Calculated properties

B6As5Sb [#6], -3% biaxial strain parallel to (100) by GGA-PBEsol -> hole mass (harmonic mean over directions) 0.237 m_e, energy relative to the unstrained cell 28.46 meV/atom, mean in-plane stress, positive in tension -11.07 GPa
La2Se2HF [P-6m2] by GGA-PBEsol -> hole mass (harmonic mean over directions) 0.992 m_e, shear modulus (Hill average) 49.25 GPa, Young's modulus (Hill average) 123.3 GPa, elastic constant C11 162.8 GPa, elastic constant C12 64.80 GPa
CaPt2Al [P4/mmm] by SevenNet-l3i5 (machine-learned potential) -> lowest optical phonon at the zone centre (negative if imaginary) 73.13 cm⁻¹
B19 VPt by TM (remark: doubtful: the cell isn't fully relaxed) -> volume 14 Å³/atom; vs measured: VPt (P4/mmm): volume = 14.08 Å³/atom (diffraction)